At the LDA level, the (001) surface of beta-RuP4 (P-1) (4.6 Å film) shows a surface energy σ of 1.76 J m⁻².
At the PBE level, neutral Cu in an interstitial position in LiMnF₃ (P6₃22, #182) (supercell size: 30 atoms) (remark: not the ground state; doubtful: differences from other cells or methods may come from unequal k-meshes, smearings or other settings) shows a largest on-site spin moment of 4.205 Bohr magnetons.
According to HSEsol, the (112̄0) facet of O3-type sodium thiochromite (8.8-Å-thick slab) has a net spin moment of 0.75 μB per atom.
According to WC, In₅PAs₄ (R3m, #160) (remark: doubtful: it includes the strain energy of another functional's geometry) has a formation energy of -0.21 eV atom⁻¹.
According to vdW-DF2, the (11-20) surface of CuCrS2 (R3m) (6.9 Å film) has a calculated band gap Eg of 0.00 eV. As measured, CuCrS2 (R3m) has a band gap of 0.83 eV (nanostructure, UV-vis-NIR absorption).
At the PBEsol level, the (100) facet of IrPdGe (P4/nmm, #129) (7.8-Å-thick slab) shows a DOS near EF (about ±0.2 eV) of 0.698 states/eV per atom.
According to rev-vdW-DF2, the (100) facet of BaClBr (P4/nmm, #129) (4.9-Å-thick slab) (remark: doubtful: it includes the strain energy of another functional's geometry) has a surface energy σ of 0.23 J m⁻².
At the PBE level, W substituting for Nb in MnNbO4 (Cmmm) (1 in 6) (remark: doubtful) shows a net spin magnetization integrated over the cell of 0.194 Bohr magnetons and a largest on-site spin moment of 3.774 Bohr magnetons.
At the r²SCAN level, Ni₄SnSi₃ (Pmm2, #25) shows a DOS near EF (about ±0.4 eV) of 0.306 states/eV per atom.
According to PBE+D3, the (112̄0) facet of Pb₂CGe (R3m, #160) (6.1-Å-thick slab) (remark: doubtful: it includes the strain energy of another functional's geometry) has a surface energy σ of -0.05 J m⁻².
According to WC, a neutral P vacancy defect (site 3 of 4) in In₃Al₃P₄As₂ (Cm, #8) (supercell size: 36 atoms) has a calculated widest band gap in the vicinity of the Fermi level of 0.705 eV and a calculated energy gap between occupied and unoccupied states of 0.000 eV.
According to PBE+D3(BJ), tantalum iridium tetratelluride (Pmn2₁, #31) has a unit-cell parameter a of 3.762 Å, a length of lattice vector b of 12.45 Å, a c of 12.94 Å, a mass density of 9.682 g/cm^3, a mean nearest-neighbour distance of 2.700 Å and an average layer-to-layer distance of 6.470 Å. When TaIrTe4 (Pmn21) is measured, a = 3.77, b = 12.421, c = 13.184 Å (single crystal, 113 K, single-crystal X-ray diffraction, on the paper's own axes).